According to DFT-PBE, SnWO₅ (Pm, #6) (under biaxial strain of +0.75% in the (010) plane) has a theoretical minimum direct energy gap of 1.337 eV.
According to DFT-PBEsol, Li₆SbBi (R3̄m, #166) has a C13 of 0.63 GPa, a C33 of 94.80 GPa, a C44 of 22.20 GPa, a Poisson's ratio (Voigt–Reuss–Hill average) of 0.184, a polycrystalline longitudinal sound velocity of 3.897 km/s and a polycrystalline transverse sound velocity of 2.425 km/s.
According to DFT-PBEsol, HfZrTi₂S₈ (Pmm2, #25) has an average volume per atom of 22 A^3/atom.
At the MACE-MPA-0 (machine-learned potential) level, Ba₃GeTe₄ (Pm3̄m, #221) shows a bulk modulus B of 27 GPa.
According to DFT-PBE, Bi₂FeAlO₆ (R3, #146) (under biaxial strain of +2.4% in the (112̄0) plane) (remark: doubtful) has a hole conductivity effective mass (directional harmonic mean) of 2.355 m_e.
At the DFT-r2SCAN level, Sr₂ScReO₆ (Fm3̄m, #225) (under biaxial strain of +2.25% in the (001) plane) (remark: doubtful) shows a spin polarisation in the vicinity of the Fermi level of 99.64 % and a highest spin moment of any atom of 1.562 Bohr magnetons.
According to DFT-PBEsol, HfTi₃AlN₃ (P6̄m2, #187) has an electronic density of states near the Fermi level (within about 0.4 eV) of 0.284 states/eV per atom.
At the PBE+D3(BJ) level, GaAl₃O₆ (R3, #146) (uniaxially strained by +2% along [0001]) (remark: doubtful) shows a hole conductivity effective mass (directional harmonic mean) of 1.929 m_e.
At the revPBE level, La₂RhCuSb₄ (P4̄m2, #115) shows an electronic density of states near the Fermi level (within about 0.2 eV) of 0.621 states/eV per atom.
According to PET-OMat-S (machine-learned potential), PtFeCo₃Ni₃ (P4mm, #99) (under biaxial strain of -1% in the (001) plane) has an average volume per atom of 11 A^3/atom.
At the DFT-r2SCAN level, lanarkite (Pb₂SO₅) (under biaxial strain of +1% in the (001) plane) shows a strain-induced change in total energy of 0.646 meV atom⁻¹ and an average in-plane stress (tensile positive) of 0.930 GPa.
At the PET-OMat-S (machine-learned potential) level, CsH2PO4 (P21) (-1.6% biaxial strain in the (001) plane) shows a strain-induced change in total energy of 1.492 meV atom⁻¹ and an average in-plane stress (tensile positive) of -0.998 GPa.
According to DFT-PBE, an ultrathin sheet of BiSbSeTe₂ (remark: doubtful) has a valence band maximum below the vacuum level of 5.3 eV.
At the DFT-PBEsol level, Zn4Te3S (Cm) shows an average volume per atom of 26 A^3/atom.
When TiNiSi (Pnma) is measured, the volume is 13.19 Å³/atom (diffraction). According to DFT-PBEsol, half-Heusler TiNiSi has an average volume per atom of 14 A^3/atom.
According to MS2, BaYSiH (P6̄m2, #187) (remark: doubtful) has an electronic density of states near the Fermi level (within about 0.2 eV) of 0.051 states/eV per atom.